Compound	Space group	Case	Theory	Volume [Å³ per atom]	experiment
LaYAl2O6	P4/mmm, tetragonal	+1.5% biaxial strain in the (001) plane	MACE-MPA-0 (machine-learned potential)	10.9	-
FeCoNi2	C2/m	-	MEAM (force field)	11.3	-
ScAl2BN4	Pm, monoclinic	-	PBE	10.3	-
cubic perovskite SrZrO3	-	-	MACE-MPA-0 (machine-learned potential)	14.8	SrZrO3 (Pnma): volume = 13.79 Å³/atom (diffraction)
Ni2Pt	Immm, orthorhombic	-	PET-OMat-S (machine-learned potential)	12.5	-
CsLaCl4	R-3m, rhombohedral	at 4.5 GPa	PBEsol	28.5	-
MnFe3Ni4	I4/mmm, tetragonal	-	MEAM (force field)	11.5	-
Ta2Mo2O11	R-3m, rhombohedral	at 4 GPa	PBE+D3(BJ)	14.2	-
Cd5S2SeTe2	I-4m2, tetragonal	-	LDA	27.5	-
Sc6InN7	C2/m, monoclinic	-	SevenNet-0 (machine-learned potential)	11.6	-
Li2TaOsO6	R3	+1.2% biaxial strain in the (0001) plane	PBE	10.7	-
Ga2AlN2Sb	Cm, monoclinic	-	PET-MAD-S 1.6 (machine-learned potential)	15.3	-
stannite Cu2CdSnSe4	I-42m, tetragonal	+1% uniaxial strain along [110]	r2SCAN	24.7	unstrained Cu2CdSnSe4 (I-42m): volume = 24.26 Å³/atom (diffraction)
K2ZrMoO6	P4/mmm, tetragonal	at 6 GPa	PBE	13.1	-
Y3AlN4	R-3m, rhombohedral	-	r2SCAN	13.1	-
AlB3N4	Imm2, orthorhombic	at 6 GPa	GFN1-xTB (tight binding)	9.2	-
Cu2CdSnTe2S2	Fmm2, orthorhombic	+2% biaxial strain in the (001) plane	PBEsol	25.1	-
rhombohedral WS2	-	-2% biaxial strain in the (10-10) plane	rev-vdW-DF2	17.3	unstrained WS2 (R3m): volume = 17.74 Å³/atom (diffraction)
BaCaZr2O6	Cmmm	-	rigid-ion Morse (force field)	14.2	-
BaPbZr2O6	Amm2, orthorhombic	at 9 GPa	PET-OMAD-S (machine-learned potential)	13.7	-
In6AlP4As3	R3m, rhombohedral	+1% uniaxial strain along [0001]	PBEsol	25.9	-
Mg3Bi2S2Cl8	C2/m, monoclinic	-	PET-OMAD-S+D3(BJ) (machine-learned potential)	23.0	-
Cd3SeTe2	P63mc, hexagonal	-	PBEsol	31.9	-
ordered Al1.5Ga0.5O3	R3, rhombohedral	-	PBE	9.1	-
InSc2AlN4	I-4m2	-	MACE-MPA-0 (machine-learned potential)	11.2	-
KLaSiS4	P21/m, monoclinic	-	PBEsol	25.1	-
Zr3Au4	R-3	-	r2SCAN	19.6	-
Sr2RuTaO6	P4/mmm, tetragonal	+2.25% uniaxial strain along [110]	PBEsol	12.6	-
ordered Ga0.25In0.75N	P-43m, cubic	-	PBE	14.9	-
MoWS3Se	P3m1	-	PBE+D3(BJ)	17.9	-
Sb4S3Te3	Immm	at 8 GPa	PBEsol	24.0	-
CdHgZn3S5	R3m, rhombohedral	-	SevenNet-l3i5+D3(BJ) (machine-learned potential)	21.8	-